DFT results

Within PBE electron-phonon scattering with PBE bands corrected to HSE06, in an energy-diffusion equation, a 2H-AlGaN₂ layer (10 µm, 2.9e16 cm⁻³ doping) is found to have an electron drift velocity vn at electrical breakdown of 0.820 10⁷ cm/s.
CuScSe2 [C2/m] was studied in DFT (r2SCAN), where its ρ equals 5.33 g/cm³, its ΔE vs. competing phases equals -2 meV/atom and its cohesive energy per atom equals 4.54 eV/atom. In the lab, CuScSe2 (trigonal, P-3) shows a density of 5.39 g/cm³ (X-ray).
monoclinic SnMgI₄ [P2/c, #13] was studied in hybrid DFT (HSE06), where its calculated Eg equals 2.88 eV.
NaCl-type protactinium monocarbide was studied in DFT (PBE), where its net magnetic moment μ equals 0.00 μ_B/atom.
HfO2: monoclinic HfO2 with 3 O added, in charge state −2, structure 1992ca was studied in PBEsol, where its E_rel (start = 0) equals 0.00 eV.
Within DFT (r2SCAN), orthorhombic thulium borate (TmBO₃) [Cmcm, #63] is found to have a formation energy from the elements of -3.43 eV/atom.
Within DFT (r2SCAN), hexagonal SnIrZr [P-62m, #189] is found to have a formation energy from the elements of -0.81 eV/atom.
Si: the Si(001) surface with 2 O and 4 H added, and 2 Si removed, structure 54592c was studied in PBEsol, where its E_rel (start = 0) equals -0.51 eV.
Within DD-RSH-CAM with spin-orbit coupling, Ag2BeCl4 [Fd-3m] is found to have a calculated DD-RSH-CAM minimum direct gap minus fundamental gap of 0.00 eV.
Within DFT (r2SCAN), orthorhombic lanthanum dititanate [Cmc2₁, #36] is found to have a volume of 12.7 Å³/atom. In experiments on La2Ti2O7 (P21), the volume is 12.65 Å³/atom (diffraction).
ScBe3AlC3 [R3m] was studied in DFT (r2SCAN), where its volume equals 9.1 Å³/atom.
an orthorhombic CdPd₄Ba(0 1 0) slab [Cmmm, #65] was studied in DFT (r2SCAN), where its electron work function equals 2.94 eV.